DFT results

- wurtzite CdS: PBEsol (remark: without LO-TO splitting) top optical phonon 296 cm-1; vs lab value: CdS (F-43m): highest zone-centre phonon 246 cm⁻¹ (film, 4.1 nm, 100 K, in situ resonant Raman)
- ZrAl₂ (P6/mmm, hexagonal): PBE density of states within about 0.2 eV of the Fermi level 0.404 states/eV per atom, mean Fermi velocity 6.195 10⁵ m/s, Drude plasma energy (mean over directions) 4.860 eV, Drude plasma energy (in the basal plane) 3.710 eV, Drude plasma energy (along c) 6.582 eV, resistivity times mean free path, ρλ (mean over directions) 13.50 10⁻¹⁶ Ω m²